Simulation summary

Formula & Space group & Case & Functional & Remark & Result & experiment \\
\hline
formation of the O⁺ fragment ion from gaseous MoOCl4⁺ by neutral loss of MoCl4 & - & - & ωB97M-V//ωB97X-D3(BJ) & not checked against measurements & 0 K dissociation energy 7.93 eV & - \\
hexagonal SiC & P6_3mc & nitrogen on the carbon sublattice at a threading edge dislocation with b = 1/3⟨11-20⟩, 4H stacking, [0001] line with b = 1/3⟨11-20⟩, glide on (1-100), lowest-energy reconstruction found for the core, single defect per 10.1 Å length of dislocation & DFT-r2SCAN & this method missed its lab check in Si; may not be converged with the cell's size; a better reconstructed core would probably bind less & binding energy to the dislocation (positive = attractive) at a Fermi level 0.69 eV above the VBM 1.65 eV; binding energy to the dislocation (positive = attractive) at a Fermi level 1.38 eV above the VBM 2.51 eV & - \\
reaction chd* → cyclo[CH2CHCHCHCHCH]* + H* on Ru/Si-terminated CsCl-type RuSi(110) & - & chd: 1,3-cyclohexadiene & RPBE//rev-vdW-DF2 & - & ETS − EIS, with the adsorbed reactant as initial state 0.97 eV; ETS − E(gas-phase reactant) 0.92 eV & - \\
α-Ge & - & N substitutional (NGe), at the measured lattice, charge 0, spin 1/2, about C3v symmetry, nucleus: Ge with 4 Ge at 2.45 to 2.47 Å, 6.35 Å from the atom with the most spin, mean of 6 alike & DD-PBE0 on HSE06 geometries & probably depends on the cell's size; sensitive to the k-mesh & spin density integrated over the atom's Voronoi cell 0.010 electrons & - \\
gas-phase reaction dmbd → CH3C(CH2)C(CH2)CH2 + H & - & dmbd: 2,3-dimethylbutadiene & ωB97M-V//PBE0-D3(BJ) in PySCF & not checked against measurements & molar reaction enthalpy at 298 K 378.0 kJ mol⁻¹ & - \\
Cu(111) (clean surface) & - & 1-hexyne adsorbed, supercell area of 0.88 nm² & transition-state theory on optB88-vdW//r²SCAN+rVV10 & not checked against measurements & Arrhenius desorption activation energy of the intact molecule at 250 °C 1.45 eV; log10 of the rate constant for non-dissociative desorption in s⁻¹ at 150 °C 1.6; log10 of the rate constant for non-dissociative desorption in s⁻¹ at 250 °C 5.0; log10 of the rate constant for non-dissociative desorption in s⁻¹ at 350 °C 7.2; log10 of the rate constant for non-dissociative desorption in s⁻¹ at 450 °C 8.8 & - \\
N occupying the oxygen site in a-InGaZnO4 cooled from the melt at 270 K/ps & - & site-averaged value & DFT-HSE06 & a learned potential made the glass; not checked against measurements, and a related check on crystals missed; the RPA puts such levels lower in energy & charge-state transition level (+/-) under the CBM 0.86 eV & - \\
hydroxylated β-Ga2O3(010) with a terminal-OH coverage of 5.8 per nm² and a bridging-OH coverage of 5.8 per nm² & - & reaction O-H* + ZrCl4 → O-ZrCl3* + HCl (first ligand exchange), surface supercell of 1.37 nm² & r²SCAN+rVV10 & - & ZPE shift of the initial-state adsorption energy (before reaction) 0.03 eV & - \\
gas-phase reaction Ir(MeCp)(cod) → IrH(cod) + cyclo[C(CH2)CHCHCHCH] & - & cod: 1,5-cyclooctadiene & r²SCAN-D4//PBE0-D3(BJ) & not checked against measurements & molar reaction enthalpy at 298 K 346.3 kJ mol⁻¹ & - \\
Ru at the Σ = 9 (114)[1-10] symmetric tilt grain boundary in bcc Mo & - & taking the place of molybdenum atoms, 4.75 solute atoms per square nanometre & LAK + Landauer transport & the same calculation in r2SCAN missed its lab check on pure metals' clean boundaries; may not be converged & increase in resistance-area product over the clean boundary -0.066 fΩ m²; RA product 0.892 fΩ m²; average electron reflection coefficient 51.4 %; Landauer G/A 0.5759 ×10¹⁵ S/m² & - \\
clean (001) surface of C54-TiSi2 & - & reaction HfCp(NMe2)3 → Hf(C5H5)(NMe2)2* + NMe2* (HfCp(NMe2)3 = (cyclopentadienyl)tris(dimethylamido)hafnium), 1.57 nm² periodic slab, gas held at 10 Pa & transition-state theory on rev-vdW-DF2//r²SCAN+rVV10 & this method missed its lab check on sticking probabilities; a higher saddle may lie on the way; other bonds change too; the adsorbed molecule has a nearly broken bond; the slab has a lower form & kB T² d ln k/dT for the reaction from the adsorbed state at 250 °C 0.03 eV; lg(k/s⁻¹) for the reaction starting from the adsorbed state, 250 °C 11.8; log10 of the site-normalized forward reaction rate in s⁻¹ at 250 °C, treating the reaction as irreversible 4.1 & - \\
rock-salt VN & Fm-3m & - & rev-vdW-DF2 & has imaginary modes & volume 8.6 Å3/atom & volume 8.82 Å³/atom (293 K, diffraction) \\
a-In-Zn-O (cation ratio In:Zn = 1:1) & - & O atom (bonded to 3 In and 1 Zn; 2.43 Å from the defect) at an O vacancy holding one H (charge +1; as H on metal; the missing O was bonded to 3 In and 1 Zn; nearest metals In at 2.0 Å, In at 2.3 Å, In at 2.5 Å, Zn at 2.6 Å and Zn at 2.6 Å) & DFT-r2SCAN & such values missed their lab check; a learned potential made the glass & ¹⁷O quadrupolar coupling constant C_Q -2.64 MHz; ηQ 0.67 & - \\
an adlayer of C6H6 on Mo/Si-terminated tetragonal MoSi2(110) & - & 1.25 nm² cell & r²SCAN+rVV10//rev-vdW-DF2 & not checked against measurements & integral adsorption energy per adsorbate at 0.8 nm⁻² (negative if bound) -0.81 eV; integral adsorption energy per adsorbate at 1.6 nm⁻² (negative if bound) -0.79 eV; integral adsorption energy per adsorbate at 2.4 nm⁻² (negative if bound) -0.75 eV; integral adsorption energy per adsorbate at 3.2 nm⁻² (negative if bound) -0.72 eV & - \\
fivefold-coordinated site on the α-AlF3 (01-12) surface & - & reaction Al(CH3)* + F* + Al(CH3)3(g) → Al(CH3)2* + AlF(CH3)2(g) at a top Al atom (originally bonded to 5 F), cell area 1.92 nm² & rev-vdW-DF2//r²SCAN+rVV10 & not checked against measurements; a state may be metastable & reaction energy of ligand uptake 0.92 eV & - \\
monoclinic Nb2Te3 & C2/m & relaxed using the r2SCAN functional, b the shortest axis and a the longest & DFT-HSE06 & without dispersion, so weakly bound layers or chains may lie too far apart & product of bulk resistivity and electron mean free path ρ0λ (constant λ, conductivity averaged over directions) 60.4 ×10⁻¹⁶ Ω m² & - \\